First-principles data

Q: What does PET-OMat-S (machine-learned potential) give for LiAuCuTl in F-43m (remark: without LO-TO splitting)?
A: The highest optical phonon frequency at Γ is 302 cm⁻¹.

Q: What does rigid-ion Morse (force field) give for orthorhombic MgZnGeO4 in I212121, no. 24 (remark: without LO-TO splitting)?
A: The highest optical phonon frequency at Γ is 878 cm⁻¹.

Q: What does DFT-PBEsol give for a sheet of CuBr (on the lattice of CuI) (remark: without LO-TO splitting)?
A: The highest optical phonon frequency at Γ is 183 cm⁻¹.

Q: What does SevenNet-l3i5 (machine-learned potential) give for orthorhombic LaMoSb3 in Pbcm, no. 57 (remark: without LO-TO splitting)?
A: The highest optical phonon frequency at Γ is 200 cm⁻¹.

As measured, NbP (I41md) has a highest zone-centre phonon of 389.2 cm⁻¹ (non-centrosymmetric body-centred tetragonal (NbAs type), single crystal, 300 K, polarized micro-Raman).
Task: estimate the MACE-MPA-0 (machine-learned potential) result for tetragonal NbP in I41md, no. 109 (remark: without LO-TO splitting).
Answer: highest optical phonon frequency at Γ 280 cm⁻¹

Task: estimate the MACE-MPA-0 (machine-learned potential) result for tetragonal SrBaNb2O6 in P4/mmm, no. 123 (remark: without LO-TO splitting).
Answer: highest optical phonon frequency at Γ 576 cm⁻¹

Q: What does DFT (LDA) give for tetragonal Ag2AlGaS4 in I-4, no. 82 (remark: without LO-TO splitting)?
A: The highest optical phonon frequency at Γ is 434 cm⁻¹.

Task: estimate the SevenNet-l3i5+D3(BJ) (machine-learned potential) result for rhombohedral CdSnO3 in R32, no. 155 (remark: without LO-TO splitting).
Answer: highest optical phonon frequency at Γ 611 cm⁻¹